Formula & Space group & System & Functional & Calculated E$_g$ [eV] & experiment \\
\hline
rock-salt BaS & Fm-3m & ε$_{biax}$ = +2.4% in the (111) plane & r2SCAN0 & 3.94 & unstrained BaS (rock salt, Fm-3m): band gap = 3.8 eV (indirect) \\
Ti$_2$ZrMoSe$_8$ & C2/m & (100)-plane biaxial strain: +3%, cell clamped out of plane & PBEsol+DMFT & 0.00 & - \\
C$_4$H$_5$NO$_4$S & P-1 & ε$_{biax}$ = +2% in the (100) plane & SOGGA11 & 3.72 & - \\
Ti$_3$Sn & Pm-3m & ε$_{biax}$ = +0.8% in the (001) plane & HSE12s & 0.00 & - \\
CTi$_2$ & P-3m1 & using the CV$_2$ cell parameters & HSE06 & 0.00 & - \\
RbMgLiTe$_2$ & I-4m2 & - & DD-RSH-CAM & 3.59 & - \\
BaGe$_3$O$_4$ & P-62c & ε$_{biax}$ = +1.6% in the (10-10) plane & WC & 2.13 & - \\
GeSSe & Ima2 & - & MGGAC & 2.23 & - \\
MnB & Cmcm & +0.8% biaxial strain in the (010) plane & PBEsol & 0.00 & unstrained MnB (Pnma): band gap = 0 eV (a metal, no gap) \\
NaBaZnSb & F-43m & - & r2SCAN & 0.88 & - \\
ZrSnS4 & P-4m2 & -3% uniaxial strain along [001] & r2SCAN & 1.35 & - \\
ordered In$_{0.5}$Al$_{0.5}$P$_{0.25}$Sb$_{0.75}$ & R3m & - & HSE06 & 0.25 & - \\
MgCd2Te3 & Cc & +1% uniaxial strain along [010], other dimensions held & MN12-SX & 2.03 & - \\
HfTa2Ge2 & P4/mbm & +2% uniaxial strain along [110] & HSE06 & 0.00 & - \\
RbClF6 & R-3m & on the lattice of KClF6 & DD-RSH-CAM & 7.06 & - \\
HfV3Co4Si4 & Pm & - & LDA & 0.00 & - \\
K$_4$Ag$_3$AuZr$_2$S$_8$ & C2 & uniaxial strain ε = +1.6% along [001] & PBE0-1/3 & 3.87 & - \\
ordered Cd$_{0.75}$Zn$_{0.25}$O & Cmmm & - & HSE06 & 0.88 & Cd0.75Zn0.25O (alloy, Fm-3m): optical gap = 2.8 eV \\
SrBiO$_3$ & P2$_1$/c & (010)-plane biaxial strain: +3%, cell clamped out of plane & M06-HF & 6.43 & - \\
PbHfO$_3$ & I4/m & at a pressure of 5 GPa & HSE06 & 3.07 & PbHfO3 (perovskite, Pbam) at ambient pressure: band gap = 3.4 eV (optical measurement) \\
Rh$_2$Si$_2$U & I4/mmm, no. 139 & +3.6% (110) biaxial strain, out-of-plane dimension fixed & HSE06 & 0.00 & - \\
Au$_5$GaP & P4/mmm & - & PBEsol & 0.00 & - \\
NO & P21/c & - & GW (G0W0@HSE06) & 7.68 & - \\
IrSn4 & Ccce & - & r2SCAN+rVV10 & 0.00 & IrSn4 (I41/acd): band gap = 0 eV (a metal, no gap) \\
ScCuHfSe$_4$ & Imma & - & HSE06 & 0.60 & - \\
Sc$_4$PSeS$_2$ & P2/m & - & MS1 & 0.00 & - \\
HfMn$_2$Cu$_3$ & P4/mmm & - & HSE06 & 0.00 & - \\
Ta$_2$O$_5$ & P-1 & using the V$_2$O$_5$ cell parameters & rev-vdW-DF2 & 3.12 & unstrained Ta2O5 (phase not stated): band gap = 4.0 eV (approximate) \\
Sr2ZrSnO6 & P4/mmm & - & HSE06 & 4.36 & - \\
InGa$_3$N$_3$Sb & Cm & (001)-plane biaxial strain: +2.4%, cell clamped out of plane & r2SCAN & 0.00 & - \\
Nb$_5$Pt$_2$ & I4/mmm & - & HSE06 & 0.00 & - \\
MgHgCdS$_3$ & P3m1 & - & PBEsol & 0.70 & - \\